DFT results

Crystal & Space group & Functional & Theoretical bandgap energy [eV] & measured \\
\hline
RbLuSe$_{2}$ & R-3m & hybrid DFT (HSE06) & 2.82 & - \\
AgHg$_{2}$GaS$_{4}$ & I-42m & DFT (r2SCAN) & 0.53 & - \\
ZrSe$_{3}$ & P2$_{1}$/m & hybrid DFT (HSE06) & 1.04 & band gap 1.1 eV (single crystal, 295 K, optical absorption) \\
MgAl$_{5}$O$_{7}$N & R3m & hybrid DFT (HSE06) & 5.78 & - \\